Calculated properties

Compound  Space group  Case  Functional  Bulk modulus K [GPa]  experiment
Hf2NiP  P21/m  -  DFT-r2SCAN  176  -
Li-Hf-Al compound LiHf2Al3  R-3m  -  DFT-r2SCAN  108  -
CsNa2Sb (cesium sodium antimonide)  Fm-3m  -  r²SCAN+rVV10  20  -
LaYNi2C4  Amm2  -  DFT-r2SCAN  154  -
Ru-Ga compound RuGa2  Fddd  -  DFT-r2SCAN  180  -
YZr4Pb3Se (yttrium zirconium lead selenide)  Cmcm  -  DFT-r2SCAN  100  -
Tm-Rh-Bi compound TmRhBi  P-62m  -  DFT-r2SCAN  111  -
LaPt2Si2 (lanthanum platinum silicide)  P4/nmm  no spin  DFT-PBE  142  -
TaV2N3 (tantalum vanadium nitride)  P-6m2  -  DFT-r2SCAN  348  -
Ta-Os-Ir-Be compound TaOsIrBe  F-43m  -  DFT-r2SCAN  287  -
GdScMg6  Fm-3m  -  DFT-r2SCAN  42  -
Li2NbMoO4 (lithium niobium molybdenum oxide)  P-6m2  -  DFT-r2SCAN  163  -
ScRh3C (scandium rhodium carbide)  Pm-3m  -  DFT-r2SCAN  232  -
La3Ta4N3  P4/nmm  -  DFT-r2SCAN  146  -
aluminium oxyhydroxide (AlO(OH))  Pmn21  -  DFT-r2SCAN  172  bulk modulus 152 GPa (powder, static compression)
KAuSb (potassium gold antimonide)  P63/mmc  -  r²SCAN+rVV10  35  -